Calculated properties

r2SCAN run on rock-salt YSb, fixed YBi cell finished: electronic density of states near the Fermi level (within about 0.2 eV) = 0.102 states/eV per atom, Voigt–Reuss–Hill shear modulus = 36.18 GPa, polycrystalline Young's modulus (Hill) = 87.96 GPa, C11 = 120.0 GPa, C12 = 17.36 GPa, C44 = 28.55 GPa
PBE run on orthorhombic LiC (space group Immm), under uniaxial strain of +1.5% in the [001] direction finished: longest Li bond length in the first coordination shell = 2.600 Å, average transverse strain = -0.210 %
MACE-MPA-0 (machine-learned potential) run on anti-K2NiF4-type Ba4Sb2O, under uniaxial strain of +3% in the [110] direction finished: total energy per atom referenced to zero strain = 5.155 meV/atom, uniaxial normal stress (compression negative) = 1.458 GPa
EAM (force field) run on orthorhombic NiCoPt2 (space group Cmmm), +2% (010) biaxial strain finished: total energy per atom referenced to zero strain = 4.187 meV/atom, average of the two in-plane principal stresses (tension taken as positive) = 2.556 GPa
PBE run on hexagonal HfFe6Ge6 (space group P6/mmm) finished: net spin moment = 0.84 μB per atom
r2SCAN run on tetragonal PbTi2GeO6 (space group P4mm) (remark: doubtful) finished: me* = 1.19 m0
PBE run on trigonal Hf3NbFe8 (space group P3m1) finished: D_calc = 10.73 g/cm³, average nearest-neighbor distance = 2.574 Å, lattice parameter a = 4.905 Å, c lattice constant = 7.982 Å, avg. NN distance at the Nb site (16 neighbors) = 2.894 Å
LDA run on tetragonal ZrSnSe4 (space group P-4m2), external pressure of 4 GPa finished: volume per atom = 22.8 Å^3/atom
PBE run on scheelite LaNbO4, -1.5% (001) biaxial strain finished: computed minimum vertical band gap = 4.246 eV [measured: unstrained LaNbO4 (monoclinic fergusonite, C2/c): band gap 4.35 eV (powder, UV-vis diffuse reflectance)]
r2SCAN+rVV10 run on cubic perovskite SrTiO3, under uniaxial strain of -2% in the [110] direction finished: volume per atom = 11.7 Å^3/atom [measured: unstrained SrTiO3 (Pm-3m): volume 11.85 Å³/atom (diffraction)]
RPBE run on rhombohedral ordered In1.5Al0.5O3 (space group R3) finished: me* = 0.22 m0
B3LYP run on rhombohedral ordered GeSe0.5Te0.5 (space group R-3m), external pressure of 0.5 GPa finished: computed minimum vertical band gap = 1.096 eV
SevenNet-l3i5 (machine-learned potential) run on NaH2As3O9 (space group P-1) finished: heat of formation = -1.23 eV atom⁻¹
PET-OMat-S (machine-learned potential) run on orthorhombic ordered Sn0.25Ge0.75S (space group Cmmm) finished: heat of formation = -0.25 eV atom⁻¹
PBE+D3(BJ) run on hexagonal MoSSe (space group P-6m2), +0.75% (0001) biaxial strain finished: strain perpendicular to the (0001) plane = -0.274 %
PBE run on cubic LiPtGa2 (space group Fm-3m) finished: electronic density of states near the Fermi level (within about 0.2 eV) = 0.224 states/eV per atom, average Fermi velocity = 10.78 10⁵ m/s
PBE+D3(BJ) run on trigonal TiSn4S10 (space group P-3m1) finished: direction-averaged hole mass mh (harmonic mean) = 1.300 m0
PET-OMat-S (machine-learned potential) run on beta-Ge3N4 finished: volume per atom = 12.7 Å^3/atom
AM05 run on Li2MnN2 (space group P-3m1) finished: highest spin moment of any atom = 2.779 μB
HSE06 run on Ca2GaSbO6 (space group P4/mmm) finished: computed energy band gap = 2.51 eV
PBE run on diamond-cubic Ge finished: bulk elastic modulus = 59 GPa [measured: bulk modulus 77 GPa (experimental reference value)]
PBEsol run on cubic Sr2OsGaO6 (space group Fm-3m) (remark: not the ground state) finished: volume per atom = 11.9 Å^3/atom
PBEsol run on tetragonal NaLaHf2O6 (space group I-42m), under uniaxial strain of +1% in the [001] direction (remark: doubtful) finished: me* = 1.26 m0
SCAN run on SiGe (space group P63/mmc) finished: electronic density of states near the Fermi level (within about 0.2 eV) = 0.343 states/eV per atom, relative energy E_rel (reference: I-4m2 structure) = 26.03 meV/atom
r2SCAN run on tetragonal TaAg (space group P4/nmm) finished: lowest zone-centre optic mode frequency (negative when imaginary) = 111.6 cm-1
PBEsol run on rhombohedral CdMnO2 (space group R-3m), +2.4% (0001) biaxial strain finished: net spin moment = 1.24 μB per atom
PBEsol run on hexagonal Co6TiSiGe5 (space group P6mm), under uniaxial strain of -0.75% in the [0001] direction finished: lattice parameter a = 4.935 Å, c lattice constant = 7.561 Å, D_calc = 8.256 g/cm³, average nearest-neighbor distance = 2.395 Å, minimum first-shell distance around Co = 2.360 Å, longest Co bond length in the first coordination shell = 2.563 Å
SCAN run on rhombohedral BaTiO3 (space group R3m), +0.8% biaxial strain in the (10-10) plane (remark: doubtful) finished: direction-averaged hole mass mh (harmonic mean) = 1.450 m0
PBEsol run on Be4SeS3 (space group P-43m) finished: D_calc = 2.959 g/cm³, average nearest-neighbor distance = 2.118 Å, lattice parameter a = 4.912 Å, avg. NN distance at the Be site (4 neighbors) = 2.128 Å
LDA run on cubic Rb2Te (space group Fm-3m) finished: volume per atom = 47.3 Å^3/atom
SevenNet-l3i5 (machine-learned potential) run on tetragonal KLaZr2O6 (space group I-42m), +1.2% (001) biaxial strain finished: volume per atom = 14.6 Å^3/atom
LDA run on SnReS3Se (space group P3m1), +1.2% uniaxial strain along [0001] finished: electronic density of states near the Fermi level (within about 0.2 eV) = 0.516 states/eV per atom